DFT results

compound & space group & experiment & method & result \\
\hline
KInTe2 & I4/mcm & a = 8.52, c = 7.39 Å & PBEsol & a-axis lattice constant 8.562 Å; lattice parameter c 7.278 Å \\
AlAsGa3Sb3 & #156 & - & PBE & a-axis lattice constant 4.305 Å; lattice parameter c 14.19 Å \\
N4Nb3V & #187 & - & PBEsol & a-axis lattice constant 2.917 Å; lattice parameter c 10.79 Å; calculated density 8.056 g/cm3; average nearest-neighbor distance 2.146 Å; shortest interatomic distance 2.096 Å \\
Se4SnTa & #164 & - & r2SCAN+D3(BJ) & a-axis lattice constant 3.665 Å; lattice parameter c 12.45 Å \\